Simulation summary

- monoclinic HfSn₂Se₆ (C2/m, #12): PBE+D3(BJ) (remark: doubtful: the gap is so narrow that the bands may be crossed or inverted) calculated E_g^dir 0.459 eV
- GeSiN2O (P21), (001) surface, 9.6 Å film: HSE06@PBE calculated E_g^dir 4.409 eV
- Ba2Ag2PBi (P-6m2), (11-20) surface, 9.4 Å film: PBE+D3 calculated E_g^dir 0.584 eV
- tetragonal LaSi₂NbO₈(100) (I4̄m2, #119), thickness t = 10.3 Å: HSE06@PBE calculated E_g^dir 4.453 eV
- monoclinic Al₂GeSiO₇(010) (Cm, #8), thickness t = 7.8 Å: PBE0@PBE calculated E_g^dir 5.625 eV
- monoclinic WMo₃SSe₇ (Cm, #8), 2D sheet, 1L: HSE06@PBE calculated E_g^dir 2.048 eV
- tetragonal ordered Ge₀.₅Si₀.₅O₂(100) (P4̄2₁m, #113), thickness t = 8.7 Å: HSE06@PBE calculated E_g^dir 4.605 eV
- orthorhombic ordered Hf₀.₅Zr₀.₅O₂ (Pmmn, #59): HSE06@PBE calculated E_g^dir 6.314 eV
- stishovite (silicon dioxide), (100) facet, thickness t = 10.5 Å: GGA-PBEsol calculated E_g^dir 4.571 eV; vs experiment: bulk SiO2 (P42/mnm): optical gap 8.75 eV (single crystal, 290 K, optical absorption threshold)
- chalcopyrite silver gallium diselenide(110), thickness t = 6.3 Å: PBE0@PBE calculated E_g^dir 2.941 eV; vs experiment: bulk AgGaSe2 (chalcopyrite, I-42d): band gap 1.74 eV (direct)
- rhombohedral zinc silicon nitride (ZnSiN₂) (R3m, #160), (112̄0) facet, thickness t = 4.5 Å: HSE06@PBE calculated E_g^dir 2.665 eV
- Sc₂BiO₄Br, (101)-cut slab, ca. 7 Å thick, in the ordered crystal's own setting, outermost O sites occupied by S: GGA-PBEsol calculated E_g^dir 3.136 eV
- monoclinic ordered Ge₀.₂₅Si₀.₇₅ (C2/m, #12): HSE06@PBE calculated E_g^dir 1.435 eV
- trigonal InGaSSe (P3m1, #156), 2D sheet, 3-layer: LDA calculated E_g^dir 0.869 eV
- trigonal ZrSSe (P3m1, #156), 2D sheet, 1L: GLLB-SC calculated E_g^dir 2.285 eV
- monoclinic aluminium tantalate (AlTaO₄) (C2/m, #12), (001) facet, thickness t = 18.4 Å: HSE03 calculated E_g^dir 5.311 eV